Ag3Fe (space group Pm-3m) was studied in PET-OMat-S (machine-learned potential) (remark: not the ground state), where its polycrystalline shear modulus in the Voigt-Reuss-Hill approximation equals 15.56 GPa, its VRH-averaged elastic modulus E equals 44.34 GPa, its C11 equals 104.0 GPa, its C12 equals 95.53 GPa, its C44 equals 34.21 GPa and its Voigt-Reuss-Hill Poisson ratio ν_VRH equals 0.425.

Within DFT-LDA, LaIrGe3 (space group I4mm) (+2% biaxial strain in the (001) plane) is found to have a mean density of states in a window of roughly ±0.2 eV centred on EF of 0.337 states/eV per atom, a strain energy of 8.945 meV atom⁻¹ and an average in-plane normal stress (+ tensile, − compressive) of 3.628 GPa.

Within GW (G0W0@PBE), β-cristobalite O2Si (space group I-42d) is found to have a theoretical minimum direct band gap of 8.764 eV. Measurements on O2Si (P42/mnm) find an optical gap of 8.75 eV (single crystal, 290 K, optical absorption threshold).

Within Stillinger-Weber (force field), SeTeZn2 (space group P3m1) (remark: without LO-TO splitting) is found to have a highest optical phonon frequency at Γ of 319 cm-1.

N5Sc3Y2 (space group C2/m) was studied in PET-OMAD-S (machine-learned potential), where its mean atomic volume equals 12 Å³/atom.

Al4O9V2 (space group Pbam) was studied in PBE+U, where its maximum atom-resolved spin moment equals 1.910 μ_B.

GeSi (space group P21/m) (biaxially strained by -2% in the (001) plane) was studied in HSE06 hybrid DFT, where its theoretical minimum direct band gap equals 0.762 eV.

Pt3NiSi4 (space group Pm) was studied in revPBE, where its formation energy equals -0.6 eV/atom.

Within optB88-vdW, Mo4SeTe7 (space group Pm) (remark: doubtful: it includes the strain energy of another functional's geometry) is found to have a formation energy of -0.3 eV/atom.

Within Tersoff (force field), 3C-SiC (space group F-43m) (-1% uniaxial strain along [001]) is found to have a strain energy of 1.220 meV atom⁻¹ and a uniaxial stress (tension positive) of -3.866 GPa.

Within DFT (PBE), BaO3Re (space group Pm-3m) (biaxially strained by +1.5% in the (111) plane, cell otherwise fixed) is found to have a ⟨dNN⟩ of 2.210 angstrom, a minimum first-shell coordination distance d_min of Re of 2.044 angstrom and a maximum distance from Re to its first-shell neighbors of 2.044 angstrom.

Hf3N5Ti2 (space group Immm) was studied in PET-OMat-S (machine-learned potential), where its polycrystalline shear modulus in the Voigt-Reuss-Hill approximation equals 142.7 GPa, its VRH-averaged elastic modulus E equals 360.4 GPa, its Voigt-Reuss-Hill Poisson ratio ν_VRH equals 0.263, its polycrystalline longitudinal sound velocity equals 6.450 km s⁻¹, its transverse sound velocity vt of the polycrystalline aggregate equals 3.660 km s⁻¹ and its Debye temperature ΘD from the average sound velocity equals 546.0 K.

GaInP2 (space group Pmn21) (biaxially strained by -1.5% in the (001) plane) was studied in DFT (PBE) (remark: doubtful), where its low-frequency dielectric constant equals 14.

Within PW91, an atomically thin sheet of Bi3SbTe6 is found to have a conduction band minimum below the vacuum level of 4.3 eV.

Within DFT (PBEsol), Br3CaCs (space group P63/mmc) is found to have a mean atomic volume of 36 Å³/atom.

HgMgTe3Zn (space group Cm) was studied in PBEsol+D3 (remark: doubtful: it includes the strain energy of another functional's geometry), where its relative energy vs. the P3m1 ordering with 33% heteroatomic pairs equals 3.219 meV atom⁻¹.

Within MACE-MPA-0 (machine-learned potential), ReB4 (space group Immm) is found to have a mean atomic volume of 8 Å³/atom.

FeO4V (space group Cmmm) was studied in PET-OMat-S (machine-learned potential), where its polycrystalline shear modulus in the Voigt-Reuss-Hill approximation equals 86.87 GPa and its VRH-averaged elastic modulus E equals 222.6 GPa.

Bi3Ge4ScTe10 (space group Pm) was studied in r2SCAN0, where its theoretical minimum direct band gap equals 1.774 eV.

Within MACE-MPA-0 (machine-learned potential), Al2As6Ga2InY (space group Cm) is found to have a formation energy of -0.4 eV/atom.

Within DFT-LDA, NbSi2Ta (space group P4/mmm) (remark: doubtful: it includes the strain energy of another functional's geometry) is found to have a formation energy of -0.1 eV/atom.

Within DFT-LDA, Bi2SbTe3 (space group P3m1) is found to have a formation energy of -0.2 eV/atom.

ClLuO (space group P4/nmm) (lattice fixed to that of LaOCl) was studied in DFT-LDA, where its frequency of the lowest Γ-point optical mode (negative values denote imaginary frequencies) equals -61.83 cm-1, its mean high-frequency relative permittivity equals 4.330, its zero-frequency electronic refractive index (directional average) equals 2.081 and its birefringence (ne − no) equals -0.092.

Within rVV10, NbS4Sn (space group P-6m2) is found to have a formation energy of -0.7 eV/atom.

Ge5Si7 (space group P3m1) was studied in DFT (PBE), where its Debye temperature ΘD from the average sound velocity equals 460.5 K.

Ge3Ni8Si (space group Pmm2) was studied in r2SCAN meta-GGA, where its mean density of states in a window of roughly ±0.4 eV centred on EF equals 0.531 states/eV per atom.

Within PW91, Cs2S3 (space group Cmc21) ([010], [001] shear strain component = +1.8%) is found to have a theoretical energy gap of 1.3 eV.

Within SCAN, AlBMo MAB phase is found to have a theoretical energy gap of 0.0 eV. Experiment gives it a band gap of 0 eV (metallic, no gap).

Bi2GeTe4 (space group R-3m) (at a pressure of 4 GPa) was studied in rVV10, where its volumetric change equals -8.255 %.

Within DFT (PBE), AlIn3P4 (space group Pmm2) is found to have a conduction-band effective mass of 0.09 mₑ.

Within DFT (PBE), CdZnS2 (space group P-4m2) (+2% uniaxial strain along [110]) is found to have a hole effective mass mh* harmonically averaged over directions of 0.323 mₑ, a strain energy of 1.075 meV atom⁻¹ and a uniaxial stress (tension positive) of 0.824 GPa.

InN4Sc3 (space group P-43m) (biaxially strained by +0.5% in the (111) plane) was studied in DFT (PBE), where its conduction-band effective mass equals 0.32 mₑ.